DFT results

Calculations on mercury molybdenum sulfide (HgMo6S8) in R-3 with r2SCAN yield a net spin moment of 0.00 Bohr magnetons per atom.
With r2SCAN, we obtain for Y3Cu3O8 in Cm a net spin moment of 0.00 Bohr magnetons per atom.
With r2SCAN, we obtain for LiCrVS3 in Fddd a mean atomic volume of 15.8 Å³/atom.
With r2SCAN, we obtain for K4TiRuO6 in Amm2 a net spin moment of 0.00 Bohr magnetons per atom.
Calculations on Si3O5(OH)2 in C2/c with DD-r2SCANH yield a difference between the lowest direct and fundamental band gaps (E_dir − Eg) in DD-r2SCANH of 0.02 eV.
Calculations on Tl3BrF2 in Cmcm with HSEsol yield a formation enthalpy of -1.40 eV atom⁻¹.
With PBEsol, we obtain for cesium sodium tin selenide (CsNaSn2Se5) in Cc a net spin moment of 0.00 Bohr magnetons per atom.
With r2SCAN+U, we obtain for manganese tungsten oxide (Mn2WO5) in I41/amd a maximum on-site magnetic moment of 4.26 Bohr magnetons, a magnetization of 0.00 T and a lowest energy among non-FM spin configurations, referenced to FM of -31 meV per magnetic atom.
With PBE, we obtain for LaZnSn intermetallic in P63/mmc a mean atomic volume of 26.6 Å³/atom.
Experiment gives PbGeO3 (Pm-3m) a bulk modulus of 196 GPa (powder, Birch-Murnaghan fit to diamond-anvil-cell P-V data). Calculations on lead metagermanate in R-3 with r2SCAN+rVV10 yield a bulk elastic modulus of 47 GPa.
With HSE06, we obtain for CsAuTeO5 in Cmcm a computed smallest valence-to-conduction band separation at the same k-point of 3.60 eV.
Calculations on lead nickel oxide (PbNi3O6) in C2/m with r2SCAN+rVV10 yield a mean atomic volume of 12.1 Å³/atom.
Calculations on Ac2O2Se in I4/mmm with PBE yield a mean atomic volume of 23.0 Å³/atom.
With r2SCAN, we obtain for YbNi4Au intermetallic in F-43m (remark: the magnetic order is undecided) a maximum on-site magnetic moment of 0.53 Bohr magnetons, a magnetization of 0.32 T, an unsigned degree of spin polarisation at EF of 86 % and a lowest energy among non-FM spin configurations, referenced to FM of 3 meV per magnetic atom.
With HSE06, we obtain for cesium lutetium sulfide (CsLuS2) in I-42d a net spin moment of 0.00 Bohr magnetons per atom.
With r2SCANh, we obtain for SrAlSiH in P3m1 a formation enthalpy of -0.53 eV atom⁻¹.
Calculations on Cs3Au3As2 in R-3m with PBE yield a mean atomic volume of 35.5 Å³/atom.
With r2SCAN, we obtain for titanium iron arsenide (TiFeAs) in I4/mmm (remark: the magnetic order is undecided) a maximum on-site magnetic moment of 2.67 Bohr magnetons, a magnetization of 0.63 T, an unsigned degree of spin polarisation at EF of 8 % and a lowest energy among non-FM spin configurations, referenced to FM of 2.5 meV per magnetic atom.
Calculations on lithium manganese ruthenium bromide (LiMnRuBr6) in C2 with r2SCAN+U+rVV10 yield a formation enthalpy of -0.98 eV atom⁻¹.
With HSE06, we obtain for rubidium zinc scandium telluride (RbZnScTe3) in Cmcm a computed smallest valence-to-conduction band separation at the same k-point of 1.72 eV.
With r2SCAN, we obtain for SrCa2Ge2O7 in I4/mmm a mean atomic volume of 11.4 Å³/atom.
Calculations on rubidium hexabromoplatinate in P63mc with r2SCAN+rVV10 yield a mean atomic volume of 30.8 Å³/atom.
Calculations on sodium copper nickel fluoride (NaCuNiF6) in P312 with r2SCAN+U yield a mean atomic volume of 12.3 Å³/atom.
With r2SCAN, we obtain for YPdZn2 in Cmcm a bulk elastic modulus of 96 GPa.